DFT (PBEsol) predicts that InNiAu2Sn2 in Immm has a formation energy of -0.12 eV per atom.
DFT (PBE) gives a sheet of SnScSbSe4 (remark: doubtful) an electron affinity of 4.09 eV.
PET-OMat-S (machine-learned potential) predicts that PbSi5N8 in R-3m (+4.5% biaxial strain in the (0001) plane) has a volume of 10.3 Å³ per atom.
DFT (PBE) gives TiTaSi$_{4}$ in F222, No. 22 (at 4 GPa) a lattice constant a of 4.776 Å, a lattice constant b of 8.245 Å, a lattice constant c of 8.583 Å, a density of 6.705 g/cm³, a mean distance to the nearest neighbour of 2.533 Å and a shortest distance from Ti to its first shell of neighbours of 2.563 Å.
DFT (PBEsol) predicts that MgCdSn$_{2}$O$_{6}$ in R3, No. 146 (+1% biaxial strain in the (0001) plane) has a volume of 12.3 Å³ per atom.
MACE-MPA-0 (machine-learned potential) gives ScInO$_{3}$ in P6$_{3}$/mmc, No. 194 a lowest optical phonon at the zone centre (negative if imaginary) of 67.31 cm⁻¹.
MACE-MPA-0 (machine-learned potential) gives TiNiCoAl in P4mm a formation energy of -0.54 eV per atom.
DFT (PBE) gives rhombohedral barium titanate a formation energy of -3.10 eV per atom. In experiments on BaTiO3 (P4mm), the formation enthalpy is -1647 kJ/mol (298 K).
MACE-MPA-0 (machine-learned potential) predicts that Zr$_{4}$Al$_{3}$C$_{6}$ in P6$_{3}$/mmc, No. 194 (-3% uniaxial strain along [0001]) has an energy relative to the unstrained cell of 11.30 meV/atom and a uniaxial stress, positive in tension of -9.615 GPa.
DFT (PBEsol) gives ZrSiC$_{2}$ in P3m1, No. 156 (P3m1 order with 25% unlike pairs) an energy relative to the P63mc order of -71.89 meV/atom.
PBE+D3 predicts that ordered In$_{0.25}$Al$_{0.75}$As in Pm, No. 6 (on the lattice of GaAl3As4) has a calculated band gap of 1.26 eV.
PBE+D3(BJ) predicts that AuGaCl$_{4}$ in C2/m, No. 12 (at 3 GPa) has a volume of 21.6 Å³ per atom.
SCAN gives chalcopyrite magnesium silicon nitride (-1% uniaxial strain along [001]) (remark: doubtful: the differences between the cells may be largely numerical noise or rounding) a mean electron effective mass of 0.42 electron masses.
GFN1-xTB (tight binding) gives SnGeSi6 in R3m (at 1 GPa) a volume of 23.0 Å³ per atom.
DFT-LDA gives Ga$_{4}$P$_{2}$AsSb in P$\bar{4}$2m, No. 111 (remark: doubtful: the gap is so narrow that the bands may be inverted) a hole mass (harmonic mean over directions) of 0.082 m_e.
DFT (PBEsol) gives IrCo$_{2}$Ag in P4/mmm, No. 123 a net magnetic moment of 1.13 μB per atom.
DFT (PBE) gives a nanosheet of lead(II) oxide (+1% biaxial strain in its plane) a mean distance to the nearest neighbour of 2.361 Å, a height between the outermost atoms of 2.364 Å, a shortest distance from O to its first shell of neighbours of 2.361 Å and a longest distance from O to its first shell of neighbours of 2.361 Å.
r²SCAN+D3(BJ) predicts that AlB$_{3}$P$_{4}$ in Imm2, No. 44 has a formation energy of 0.05 eV per atom.
DFT (PBE) predicts that MnFePtNi$_{9}$ in P4mm, No. 99 (-1% biaxial strain in the (110) plane) has a strain normal to the (110) plane of 0.723 %.
DFT (PBEsol) predicts that silver copper sulfide in Cmcm, No. 63 has a lattice constant a of 3.899 Å, a lattice constant b of 6.715 Å, a lattice constant c of 8.050 Å, a density of 6.412 g/cm³, a mean distance to the nearest neighbour of 2.297 Å and a shortest distance from Cu to its first shell of neighbours of 2.239 Å. Experiment gives AgCuS (Cmcm) a = 4.06, b = 6.66, c = 7.99 Å (diffraction, on the paper's own axes) and a density of 6.26 g/cm³ (stromeyerite, calculated from X-ray cell).
rigid-ion Morse (force field) predicts that BaSrTi2O6 in Cm (-0.5% uniaxial strain along [100]) (remark: doubtful) has an energy relative to the unstrained cell of 0.227 meV/atom and a uniaxial stress, positive in tension of -1.207 GPa.
PET-OMAD-S (machine-learned potential) predicts that Li$_{3}$Zn in Fm$\bar{3}$m, No. 225 (remark: without LO-TO splitting) has a highest zone-center phonon frequency of 369 cm⁻¹.
DFT (PBE) gives Sn4Ge2SeTe5 in P3m1 (remark: doubtful) a mean electron effective mass of 0.38 electron masses.
DFT-LDA gives ordered In$_{0.4}$Al$_{0.6}$N in R$\bar{3}$m, No. 166 (+2.4% biaxial strain in the (0001) plane, other dimensions held) a mean electron effective mass of 0.31 electron masses.
WC predicts that fluorite-type chromium dihydride (remark: not the ground state) has a calculated band gap of 0.00 eV.
MACE-MPA-0+D3(BJ) (machine-learned potential) predicts that Sn$_{2}$GeSe$_{6}$ in P$\bar{3}$1m, No. 162 (+1.2% biaxial strain in the (0001) plane) has a volume of 24.6 Å³ per atom.
RPBE predicts that Cd$_{3}$PAs in Cmme, No. 67 has a volume of 26.9 Å³ per atom.
PET-OMat-S (machine-learned potential) predicts that HfTa$_{2}$TiO$_{8}$ in Cmm2, No. 35 has a volume of 12.0 Å³ per atom.
DFT (r2SCAN) gives Mg2CdCaSe4 in Cm a mean electron effective mass of 0.22 electron masses.
DFT (PBE) predicts that LiGaS2 in Pmmm has a volume of 22.5 Å³ per atom. As measured, LiGaS2 (Pna21) has a volume of 20.01 Å³/atom (diffraction).
DFT (PBEsol) gives CoAg2Cu2 in R3m a net magnetic moment of 0.32 μB per atom.
mBJ gives HfZrTi$_{2}$O$_{8}$ in C222, No. 21 (+3% uniaxial strain along [010]) (remark: doubtful) a mean electron effective mass of 1.19 electron masses.